Q: What does DFT (PBEsol) give for a neutral Bi-on-S antisite in Pd3Bi2S2 in R-3m (28-atom cell)?
A: The mean outward shift of the defect site's first shell of neighbours is 0.109 Å and the largest shift of a host atom is 0.519 Å.

Q: What does TASK give for Hg3Mg5Cd2S8TeSe in No. 6?
A: The mean electron effective mass is 0.28 m_e.

Q: What does DFT (PBEsol) give for a (100)-oriented Cd3SeTe2 surface in No. 119 (t_film = 4.5 Å)?
A: The ionization energy is 5.4 eV.

Task: estimate the HSE06@PBE result for a (10-10)-oriented layered hexagonal AlN surface in No. 194 (t_film = 14.3 Å).
Answer: calculated smallest direct gap 2.873 eV
Experimentally, AlN (F-43m) has a smallest direct gap of 5.93 eV (film, spectroscopic ellipsometry).

Q: What does DFT-LDA give for a (11-20)-oriented Al2Ga2SbAs3 surface in No. 160 (t_film = 6.2 Å)?
A: The calculated smallest direct gap is 0.324 eV.

Q: What does DFT (PBEsol) give for a (110)-oriented CuIrBeLi surface in No. 216 (t_film = 5.9 Å)?
A: The work function is 3.9 eV.

Task: estimate the PET-OMat-S (machine-learned potential) result for a neutral Ti-on-Sc antisite defect in TiSc3N4 in No. 221 (32-atom supercell, referenced to the pure elements).
Answer: formation energy 0.4 eV

Task: estimate the DFT (PBEsol) result for the (100) surface of Lu2Pd2Pb in P4/mbm (7.7 Å film).
Answer: work function 3.6 eV

Task: estimate the DFT (PBEsol) result for a (100)-oriented InCo2Zr2 surface in No. 127 (t_film = 10.6 Å).
Answer: mean distance to the nearest neighbour 2.582 Å, distance between the film's outermost nuclei 9.177 Å and shortest distance between two atoms 2.480 Å

Task: estimate the DFT (PBE) result for a (110)-oriented PdCoFe2 surface in No. 123 (t_film = 7.6 Å) (remark: doubtful).
Answer: spin polarisation near the Fermi level -54.92 %

Task: estimate the DFT (PBE) result for Al4GaP5 in No. 119.
Answer: static dielectric constant 11

Task: estimate the DFT (PBEsol) result for CdSiN2 in No. 160.
Answer: formation energy -0.2 eV/atom

Q: What does DFT (PBE) give for a neutral Hf vacancy in HfTiO4 in No. 51 (24-site supercell)?
A: The calculated widest gap near the Fermi level is 2.508 eV and the calculated gap between filled and empty levels is 0.086 eV.
In experiments on HfTiO4 (orthorhombic, Pbcn), the optical gap is 3.42 eV (film, annealed, indirect allowed transition, XPS Hf:Ti 0.38:0.62, optical absorption).

Q: What does r2SCAN meta-GGA give for a neutral Pt interstitial in KPt2S3 in R-3m (24-atom cell)?
A: The largest shift of a host atom is 0.470 Å.

Task: estimate the DFT (PBE) result for BiZn2Ba4Sb3 in No. 8.
Answer: volume 37 Å³/atom

Q: What does r2SCAN meta-GGA give for a (11-20)-oriented Li2Ba2CS surface in No. 187 (t_film = 8.3 Å)?
A: The electron affinity is 2.0 eV.

Q: What does r2SCAN meta-GGA give for a (110)-oriented thortveitite-type V2Cd2O7 surface (t_film = 16.6 Å)?
A: The calculated band gap is 3.0 eV.

Task: estimate the LAK result for a neutral Ir vacancy in IrSi in P213 (32-atom cell, Ir-rich) (remark: doubtful: it includes the strain energy of another functional's geometry).
Answer: formation energy 1.2 eV

Q: What does SevenNet-0 (machine-learned potential) give for antifluorite PbMg2?
A: The volume is 28 Å³/atom.
In the lab, PbMg2 (Fm-3m) shows a volume of 26.38 Å³/atom (293 K, diffraction).

Task: estimate the PBE+D3(BJ) result for a two-dimensional structure of WSSe in No. 164 (1L nanosheet) (remark: doubtful).
Answer: electron affinity 4.0 eV

Task: estimate the PBE+D3(BJ) result for PtZrHf2S8 in No. 2 (remark: doubtful).
Answer: mean electronic relative permittivity 11.54 and long-wavelength refractive index (mean over directions) 3.397

Q: What does DFT (PBE) give for the (010) surface of H-LaBO3 in P21/m (5.1 Å film)?
A: The electron affinity is 2.9 eV.

Task: estimate the r2SCAN meta-GGA result for Ge5SnSiC5 in No. 6.
Answer: volume 14 Å³/atom

Q: What does HSE06 hybrid DFT give for the (110) surface of rock-salt BaTe in Fm-3m (7.4 Å film)?
A: The calculated smallest direct gap is 1.614 eV.